- Hf$_{4}$N$_{3}$ (I4/mmm): PET-MAD-S 1.6 (machine-learned potential) volume 13.2 Å³ per atom
- ZnSe, slab cut parallel to the (110) plane, about 8 Å thick: PBEsol+D3(BJ) calculated band gap 1.90 eV
- (101) L10-ordered GaMn surface, 8.7 Å film: PBE+rVV10L work function 4.60 eV
- matlockite-type BaFI (P4/nmm), (100) surface, 11.5 Å film: PBE surface energy 0.36 J/m²
- (11-20) NaKI$_{2}$ surface (R-3m), 9.4 Å film: PBEsol mean distance to the nearest neighbour 3.181 Å, distance between the film's outermost nuclei 7.266 Å, shortest distance between two atoms 3.055 Å
- Pd$_{2}$NiCo (Pmm2): EAM (force field) bulk modulus 171 GPa
- TaS$_{2}$, neutral S-site vacancy (V$_{S}$) in a sheet, 36-atom cell: LDA (remark: doubtful) work function 5.40 eV
- trigonal In3TeSeS (No. 156): PBE density of states within about 0.2 eV of the Fermi level 0.426 states/eV per atom
- (001) cubic NbC surface, 17.7 Å film: LDA work function 3.99 eV [lab value: NbC (Fm-3m): work function = 4.1 eV]
- (111) Ru$_{3}$Cu surface (Pm-3m), 4.3 Å film: PBEsol net magnetic moment 0.26 μB per atom
- Li3Cl2I (I4/mmm): r²SCAN volume 20.5 Å³ per atom
- NiCo$_{2}$Si$_{6}$ (P-3m1), neutral Ni-on-Si antisite defect (Ni$_{Si}$) (next to 1 Co and 3 Ni), 36-atom cell, from the pure elements: SevenNet-l3i5 (machine-learned potential) formation energy 0.29 eV